Formula, Space group, Case, lab value, Method, Remark, V/N [A^3/atom]
Ca4BiTe2Br, "I4/mmm, No. 139", at 0.5 GPa, -, DFT (LDA), -, 29.4
YScGa2N4, "P4/mmm, No. 123", -, -, PET-OMat-S (machine-learned potential), -, 11.9
Pb6S3SeTe2, "C2/m, No. 12", -, -, DFT-HSE06, -, 29.5
MgCdPd3Si, R3m, -, -, DFT-HSE06, -, 16.2
Zn2Y2Cu2As3P, "Cm, No. 8", -, -, HISS, -, 19.1
TeO2, Pmc21, -, TeO2 (P41212): volume 14.66 Å³/atom (diffraction), r²SCAN+D3(BJ), -, 15.3
Hg3STeSe, "P2_1, No. 4", -, -, r²SCAN+rVV10, -, 29.6
MgZr4Ag, P4/mmm, -, -, SevenNet-l3i5 (machine-learned potential), -, 22.2
Mn3Ni2, "P4/mmm, No. 123", -, -, DFT-PBEsol, doubtful, 11.6
MgZn2Cd3Se3Te3, Cm, -, -, DFT-PBEsol, -, 28.7
VCoSi, "F-43m, No. 216", -, "VCoSi (Pnma): volume 12.23 Å³/atom (293 K, diffraction)", DFT-r2SCAN, -, 13.0
PbSe, P3m1, -, PbSe (Fm-3m): volume 28.71 Å³/atom (diffraction), r²SCAN+rVV10, -, 30.7
Sr2MnSnO6, I4/m, +1.2% biaxial strain in the (001) plane, -, r²SCAN+rVV10, -, 12.2
hcp Ru, P63/mmc, -2% uniaxial strain along [1-100], unstrained Ru (P63/mmc): volume 13.55 Å³/atom (diffraction), DFT-PBEsol, -, 13.2
GaSbSSe3, P1, -, -, DFT-PBEsol, -, 27.1
RbLiHgF6, "P312, No. 149", -, -, LDA+U, -, 15.9
NbCo3Al2, "P4/mmm, No. 123", at 5 GPa, -, DFT-HSE06, -, 11.7
Zr4Si2CN, "P-3m1, No. 164", -0.75% biaxial strain in the (0001) plane, -, MACE-MPA-0 (machine-learned potential), -, 15.8
Cu2Se, Pn-3m, -, Cu2Se (F-43m): volume 16.60 Å³/atom (diffraction), r²SCAN+D4, -, 22.8
InZr2Ti, "P4/mmm, No. 123", -, -, PET-MAD-S 1.6 (machine-learned potential), -, 21.4
Pb4SSe3, "R3m, No. 160", -, -, DFT (LDA), -, 34.2
B2 NiAl, -, +1% uniaxial strain along [110], unstrained NiAl (Pm-3m): volume 11.96 Å³/atom (diffraction), PET-MAD-S 1.6 (machine-learned potential), -, 11.8
InAlGaAs2P, "Cm, No. 8", -, -, PET-OMAD-S (machine-learned potential), -, 23.7
IrRu3, Imm2, -, -, vdW-DF-C09, -, 13.6
Ga4AlPSb4, R3m, -, -, DFT-HSE06, -, 27.3
Hg6S3Se2Te, "P-4m2, No. 115", -, -, DFT-r2SCAN, -, 28.7
PbZn3TeS3, Pm, -, -, DFT (LDA), -, 22.7
Hf2ZrGa3Al6, "Fmmm, No. 69", -, -, PET-MAD-S 1.6 (machine-learned potential), -, 17.2
AuRhO2, "P6_3/mmc, No. 194", -, -, optB88-vdW, -, 13.0
LaIrH6, R-3m, +2.4% biaxial strain in the (11-20) plane, -, vdW-DF3-opt1, -, 9.4
CaYSeS, R3m, -, -, TM, -, 22.9
GaAl4P2As3, "I-4m2, No. 119", -, -, rev-vdW-DF2, -, 22.2